Computed values

TaNbCN (space group P3m1, #156)
functional: DFT (PBEsol)
electronic DOS in a window of about ±0.2 eV centered on the Fermi energy: 0.500 states/eV per atom
Fermi velocity averaged over the Fermi surface: 3.778 10⁵ m/s
Voigt–Reuss–Hill shear modulus: 195.3 GPa
polycrystalline Young's modulus (Hill): 487.3 GPa
c11: 575.1 GPa
c12: 204.7 GPa

AlB2-type MgB2 (space group P6/mmm, #191)
functional: DFT (PBE)
electronic DOS in a window of about ±0.2 eV centered on the Fermi energy: 0.235 states/eV per atom
Fermi velocity averaged over the Fermi surface: 8.315 10⁵ m/s
Voigt–Reuss–Hill shear modulus: 116.6 GPa
polycrystalline Young's modulus (Hill): 276.9 GPa
c11: 422.8 GPa
c12: 55.05 GPa
experiment: shear modulus 115.3 GPa (ceramic, resonant ultrasound spectroscopy), Young's modulus 272.5 GPa (ceramic, resonant ultrasound spectroscopy)